vdW-DF-cx run on CuFeO2 (C2/m) finished: mean atomic volume = 11.0 Å^3/atom [lab value: CuFeO2 (R-3m): volume 11.41 Å³/atom (diffraction)]
SevenNet-l3i5 (machine-learned potential) run on LaRu2FeO6 (R3), biaxial ε_∥ = -2.4%, (0001) plane finished: mean atomic volume = 11.9 Å^3/atom
HSE run on Zr3ReAl3Si2 (P-62m), +2% uniaxial strain along [0001] finished: mean atomic volume = 17.3 Å^3/atom
LDA run on Au5Al2 (I4/mmm), P = 2.5 GPa (remark: doubtful: it relaxed to a cell whose proportions differ from the given one's by over 8%) finished: mean atomic volume = 15.8 Å^3/atom
r2SCAN+rVV10 run on ScGeTe4 (Cmc21), P = 1.5 GPa finished: mean atomic volume = 28.4 Å^3/atom
GGA-PBEsol run on MoAs2 (Cmc21), +1% biaxial strain in the (001) plane finished: mean atomic volume = 16.9 Å^3/atom [lab value: unstrained MoAs2 (C2): volume 16.77 Å³/atom (diffraction)]
SOGGA run on TaCo (Pm-3m) (remark: not the ground state) finished: mean atomic volume = 13.9 Å^3/atom
PET-OMat-S (machine-learned potential) run on Fe4Ni3 (I4/mmm), uniaxial strain ε = -3.6% along [001] finished: mean atomic volume = 11.2 Å^3/atom